When perovskite InBiO₃ in Pna2₁ (under biaxial strain of +1.5% in the (100) plane) is calculated with DFT (r2SCAN), the volume is 14.4 Å³/atom. Experimentally, unstrained InBiO3 (Pna21) has a volume of 13.99 Å³/atom (diffraction). We ran MACE-MPA-0 (machine-learned potential) on AlTi₄C₂O in P6̄m2 (at the lattice parameters of Ti₄GaC₂O) and found that its elastic constant C44 is 71.03 GPa, its Poisson's ratio (Hill average) is 0.257, its longitudinal speed of sound in a polycrystal is 7.759 km/s, its transverse speed of sound in a polycrystal is 4.438 km/s and its elastic Debye temperature is 643.8 K. We ran hybrid DFT (HSE06) on TiBaSb₂ in Cmcm (remark: doubtful: it includes the strain energy of another functional's geometry) and found that its formation energy is -0.74 eV/atom. We ran MACE-MPA-0 (machine-learned potential) on AgCu2AsSe4 in P-42m and found that its elastic constant C44 is 6.31 GPa, its Poisson's ratio (Hill average) is 0.067, its longitudinal speed of sound in a polycrystal is 1.654 km/s, its transverse speed of sound in a polycrystal is 1.127 km/s and its elastic Debye temperature is 123.1 K. We ran hybrid DFT (HSE06) on Tl2SnF2Cl4 in C2/m and found that its calculated band gap is 3.94 eV. We ran DFT (r2SCAN) on Co2RuSi2 in R3m (on the lattice of Co2NiSi2) and found that its calculated band gap is 0.00 eV. When PdPt₂Fe₃ in Imma (NM calculation) is calculated with DFT (r2SCAN), the lattice constant a is 3.725 Å, the lattice constant b is 7.306 Å, the lattice constant c is 11.17 Å, the density is 14.51 g/cm³ and the mean distance to the nearest neighbour is 2.602 Å. We ran vdW-DF-C09 on K2BaIrO4 in I-4m2 and found that its largest spin moment on one atom is 1.532 μB. When V₅C₄N in R3̄m is calculated with PET-OMat-S (machine-learned potential), the shear modulus (Hill average) is 185.3 GPa, the Young's modulus (Hill average) is 455.7 GPa, the elastic constant C11 is 532.0 GPa, the elastic constant C12 is 148.1 GPa, the elastic constant C13 is 160.6 GPa and the elastic constant C33 is 525.8 GPa. We ran MACE-MPA-0 (machine-learned potential) on PbFe2Cl6 in P-31m and found that its volume is 25.2 Å³/atom. We ran DFT (r2SCAN) on ZnHgMg₂Se₃S in Cm (at 1.5 GPa) and found that its electron effective mass is 0.17 m_e. We ran DFT-PBEsol on WN in Pnma and found that its density of states within about 0.2 eV of the Fermi level is 0.403 states/eV per atom, its shear modulus (Hill average) is 239.3 GPa, its Young's modulus (Hill average) is 597.5 GPa, its Poisson's ratio (Hill average) is 0.249, its longitudinal speed of sound in a polycrystal is 6.582 km/s and its transverse speed of sound in a polycrystal is 3.807 km/s. As measured, WN (phase not stated) has a Young's modulus of 390 GPa (single crystal). We ran r2SCAN+D3(BJ) on C6H4ClNO in P21 and found that its calculated band gap is 0.70 eV. When PdK₂F₃Cl in Amm2 is calculated with SCAN (remark: doubtful), the hole mass (harmonic mean over directions) is 1.625 m_e. We ran PET-MAD-S 1.6 (machine-learned potential) on Sr3Zn in P4/mmm (+3% biaxial strain in the (001) plane) and found that its energy relative to the unstrained cell is 7.172 meV/atom and its mean in-plane stress, positive in tension is 0.807 GPa. When Pt₃NiZr₄Ge₄ in Pm is calculated with DFT (r2SCAN), the shortest distance from Pt to its first shell of neighbours is 2.507 Å and the longest distance from Pt to its first shell of neighbours is 3.189 Å.